With r2SCANh, we obtain for zinc aluminum molybdenum oxide (Zn8Al15MoO32) in R-3m an average volume per atom of 9.5 Å³ per atom.
Calculations on titanium niobium palladium carbide (Ti7Nb8PdC16) in P-1 with DFT (r2SCAN) yield an average volume per atom of 10.8 Å³ per atom.
Calculations on thorium molybdenum carbide (ThMoC2) in Pnma (non-spin-polarized) with DFT (r2SCAN) yield an average volume per atom of 14.2 Å³ per atom.
As measured, Ag2ZnP2O7 (P42/mnm) has a volume of 13.11 Å³/atom (diffraction). With DFT (r2SCAN), we obtain for silver zinc pyrophosphate (Ag2ZnP2O7) in P42/mnm an average volume per atom of 13.1 Å³ per atom.
With DFT (r2SCAN), we obtain for lead iridium oxide (Pb6IrO12) in R-3 an average volume per atom of 14.1 Å³ per atom.
With r2SCAN+rVV10, we obtain for In4GeTe4 in I-4 an average volume per atom of 34.1 Å³ per atom.
Calculations on intermetallic Sc5MgCo4 in P4/mmm with DFT (r2SCAN) yield an average volume per atom of 17.2 Å³ per atom.
Experimentally, RhGe (Pnma) has a volume of 15.01 Å³/atom (diffraction). Calculations on B31 rhodium germanide with DFT (LDA) yield an average volume per atom of 14.5 Å³ per atom.
Calculations on iron cobalt germanide (Fe3Co3Ge2) in Pmmm with DFT (r2SCAN) yield an average volume per atom of 11.6 Å³ per atom.
Calculations on AgMgInSe3 in P-4 with r2SCAN+rVV10 yield an average volume per atom of 27.0 Å³ per atom.
Calculations on stannite-type Cu2HgGeTe4 with r2SCAN+rVV10 yield an average volume per atom of 28.2 Å³ per atom.
Calculations on intermetallic LaMg4Al2 in Cmmm with DFT (r2SCAN) yield an average volume per atom of 23.6 Å³ per atom.
With r2SCAN+rVV10, we obtain for K3NbTe4 in I-43m an average volume per atom of 37.8 Å³ per atom.
Calculations on TcMn2C in Pnma with DFT (r2SCAN) yield an average volume per atom of 11.2 Å³ per atom.
With DFT (r2SCAN), we obtain for Zr2Pd3Cu in P4mm an average volume per atom of 16.8 Å³ per atom.
With DFT (r2SCAN), we obtain for scandium aluminum boride (ScAl2B6) in Pbam an average volume per atom of 9.0 Å³ per atom.
Experimentally, LiBeAs (P4/nmm) has a volume of 14.57 Å³/atom (diffraction). Calculations on lithium beryllium arsenide (LiBeAs) in P4/nmm with DFT (r2SCAN) yield an average volume per atom of 14.4 Å³ per atom.
Calculations on Ca3Ir in Pnma with DFT (r2SCAN) yield an average volume per atom of 28.8 Å³ per atom.
With r2SCAN+rVV10, we obtain for cubic perovskite BaPaO3 an average volume per atom of 17.9 Å³ per atom.
In the lab, AgI (F-43m) shows a volume of 34.31 Å³/atom (diffraction). With DFT (r2SCAN), we obtain for zincblende silver(I) iodide an average volume per atom of 35.5 Å³ per atom.
With r2SCAN+rVV10, we obtain for copper indium telluride (Cu3InTe4) in P-4m2 an average volume per atom of 27.1 Å³ per atom.
With DFT (r2SCAN), we obtain for BiCd2SbO6 in P21 an average volume per atom of 13.3 Å³ per atom.
With DFT (r2SCAN), we obtain for intermetallic CeNi4In in F-43m an average volume per atom of 14.5 Å³ per atom.
Calculations on potassium lead telluride (K2PbTe2) in Cmc21 with r2SCAN+rVV10 yield an average volume per atom of 38.1 Å³ per atom.
With DFT (r2SCAN), we obtain for Y6Bi17CrO36 in P1 an average volume per atom of 17.0 Å³ per atom.
Calculations on TiOF in P4/mmm with DFT (r2SCAN) yield an average volume per atom of 10.7 Å³ per atom.
With r2SCAN+rVV10, we obtain for bismuth scandium sulfide (BiSc3S6) in C2/c an average volume per atom of 23.0 Å³ per atom.
Calculations on Ni16InTi7O32 in P-43m with hybrid DFT (HSE06) yield an average volume per atom of 10.4 Å³ per atom.
Calculations on scandium bismuth oxide (Sc4Bi2O) in I4/mmm with r2SCAN+rVV10 yield an average volume per atom of 20.8 Å³ per atom.
With r2SCAN+rVV10, we obtain for MgCdGe2As4 in I-4 an average volume per atom of 24.6 Å³ per atom.
Calculations on scandium chromium oxide (Sc3CrO6) in R-3 with DFT (r2SCAN) yield an average volume per atom of 11.3 Å³ per atom.
Calculations on CuGeAsTe in R3m with r2SCAN+rVV10 yield an average volume per atom of 24.2 Å³ per atom.